Calculated properties

When the neutral titanium vacancy (V_Ti) (site 3 of 3) in Ti3GaC in #65 (30-atom supercell) is calculated with PBEsol, the density of states N(E) averaged over approximately EF ± 0.4 eV is 0.699 states/eV per atom. We ran r2SCAN+SOC on PdAuSn(1 1 0) in #107 (7.5 Å thick film) (remark: doubtful) and found that its E_vac − EF is 4.6 eV. We ran r2SCAN+D3(BJ)-ATM on In4P3As(11-20) in #156 (10.5 Å thick film) and found that its surface energy is 0.7 J/m². When Ba2Zn2O2SeTe(11-20) in #156 (8.4 Å thick film) is calculated with HISS+SOC, the CBM depth below vacuum is 1.6 eV. We ran PBEsol on a neutral phosphorus antisite on the gallium site (P_Ga) (site 2 of 2) in Ga3AlP2As2 in #35 (32-atom host supercell, chemical potentials taken from the elemental phases) and found that its defect formation energy is 2.5 eV. When As substituting for Cu in Ba2CuO3 in Immm (1 in 5) is calculated with PBEsol, the a-axis lattice constant is 3.792 angstrom, the lattice parameter b is 4.148 angstrom, the cell length c is 13.06 angstrom, the average nearest-neighbor distance at the 4-coordinate dopant site is 2.010 angstrom and the relative variation of the volume per atom is 3.414 %. We ran PET-MAD-S 1.6 (machine-learned potential) on LaHfRh2(1 1 0) in #123 (6.9 Å thick film) and found that its surface energy is 1.3 J/m². We ran rVV10 on S substituting for Te (site 3 of 5) in Sb4SeTe5 in Cm (1 in 15) (remark: doubtful) and found that its substitutional energy is -0.3 eV. When cadmium-site lutetium (Lu_Cd) in stannite Cu2CdGeTe4 (1 in every 4 substituted) is calculated with MS-B86bl (remark: doubtful: it includes the strain energy of another functional's geometry), the substitutional energy is -0.9 eV. When calcium-site nickel (Ni_Ca) in CaAl2O4 (monocalcium aluminate) in #11 (1 in every 4 substituted) is calculated with TM, the total spin magnetic moment of the cell is 2 Bohr magnetons and the maximum site-projected spin moment is 1.612 Bohr magnetons. When the neutral oxygen vacancy (V_O) in LiSr2AgO4 in #123 (32-atom supercell) is calculated with HSE06, the computed largest energy gap near the Fermi level is 1.259 eV and the computed electronic gap between occupied and empty levels is 1.259 eV. When MoWPt4Si6 in #6 is calculated with r2SCAN, the formation energy per atom is -0.6 eV per atom. When selenium-site iridium (Ir_Se) (site 2 of 2) in β-selenium dioxide in #26 (1 in every 8 substituted) is calculated with PBEsol0, the computed largest energy gap near the Fermi level is 3.446 eV, the computed electronic gap between occupied and empty levels is 3.446 eV, the total spin magnetic moment of the cell is 1 Bohr magnetons and the maximum site-projected spin moment is 0.522 Bohr magnetons. When In3SbS6(0 1 0) in #11 (5.8 Å thick film) is calculated with r2SCAN, the surface energy is 0.6 J/m². When oxygen-site phosphorus (P_O) (site 4 of 4) in KSO4 in #2 (1 in every 16 substituted) is calculated with SCAN+rVV10, the computed largest energy gap near the Fermi level is 1.917 eV and the computed electronic gap between occupied and empty levels is 1.917 eV. We ran WC on SrHgO2 in R-3m and found that its computed largest energy gap near the Fermi level is 2.080 eV and its computed electronic gap between occupied and empty levels is 2.080 eV. When the (10-10) surface of Ni7Cu2 in P-62m (11.7 Å film) is calculated with PBEsol, the density of states N(E) averaged over approximately EF ± 0.2 eV is 1.590 states/eV per atom, the electron spin polarization in an energy window around EF is -76.95 % and the maximum site-projected spin moment is 0.753 Bohr magnetons. When LaZrSi(1 0 0) in #129 (4.3 Å thick film) is calculated with TM, the surface energy is 1.4 J/m². We ran HISS on BiTaO4 in Cm and found that its computed minimum direct band gap is 5.415 eV. As measured, BiTaO4 (P-1) has a band gap of 3.06 eV (powder, UV-vis diffuse reflectance). When a neutral hydrogen interstitial (H_i) in Sn5Si2Ge7 in #160 (42-atom supercell) is calculated with PBEsol, the density of states N(E) averaged over approximately EF ± 0.4 eV is 0.167 states/eV per atom. We ran HSE06 on a neutral P-on-Pd antisite in LaPd4P2 in P42/mnm (28-atom cell, from the pure elements) (remark: doubtful: it includes the strain energy of another functional's geometry) and found that its defect formation energy is 0.8 eV. When HfPdCuGa(1 1 0) in #216 (8.8 Å thick film) is calculated with PET-OMAD-S (machine-learned potential), the surface energy is 1.6 J/m². When a nanosheet of CuSe2Cl in #14 (1 layer thick) is calculated with HSE06+D3(BJ), the computed band gap is 1.8 eV. Measurements on bulk CuSe2Cl (P21/c) find an optical gap of 1.6 eV (single crystal, 298 K, spectral reflectance). When Bi substituting for Sn in Mg8SiSn3 in Pm-3m (1 in 6) is calculated with r2SCAN+SOC (remark: doubtful), the substitutional energy is 0.3 eV. We ran HSE06 on the neutral mercury vacancy (V_Hg) in Cu2HgSnS2Te2 in #5 (32-atom supercell) (remark: doubtful: the run may have ended in a false, metastable or unconverged electronic or spin state) and found that its density of states N(E) averaged over approximately EF ± 0.4 eV is 0.316 states/eV per atom. When AgSbS2 in P-1 is calculated with M05-2X, the computed largest energy gap near the Fermi level is 4.596 eV and the computed electronic gap between occupied and empty levels is 4.596 eV. Experiment gives AgSbS2 (phase not stated) a band gap of 1.72 eV. We ran r2SCAN on Ca2Pd3Al4Ge in #115 and found that its a-axis lattice constant is 4.231 angstrom and its cell length c is 10.64 angstrom. When a neutral V-on-Pt antisite in VSn2Pt2Se10 in P-3m1 (45-atom cell) is calculated with PBEsol+DMFT, the largest persistent d-electron local moment in the paramagnet is 1.806 Bohr magnetons and the max. instantaneous d moment is 2.325 Bohr magnetons. We ran r2SCAN on the (11-20) surface of KMnVF6 in P312 (5.5 Å film) (remark: doubtful) and found that its surface energy is 0.4 J/m². We ran PBEsol on In3PSb2 in #164 (remark: doubtful) and found that its density of states N(E) averaged over approximately EF ± 0.2 eV is 0.451 states/eV per atom. When MgY2Te4(1 1 0) in #12 (12.2 Å thick film) is calculated with PBEsol, the surface energy is 0.6 J/m². When chromium-site antimony (Sb_Cr) (site 2 of 2) in Cr4AuGeC2 in #187 (1 in every 16 substituted) is calculated with HSEsol, the electron spin polarization in an energy window around EF is 4.92 % and the maximum site-projected spin moment is 2.940 Bohr magnetons.